Computed values

At the DFT-r2SCAN level, rock salt NbC (Fm-3m) (under 6 GPa pressure) shows a mean atomic volume of 11 Å3/atom. Measurements on NbC (Fm-3m) at ambient pressure find a volume of 11.16 Å³/atom (diffraction).
According to DFT-r2SCAN, rock salt InP (Fm-3m) has a mean atomic volume of 21 Å3/atom. Experiment gives InP (F-43m) a volume of 25.27 Å³/atom (diffraction).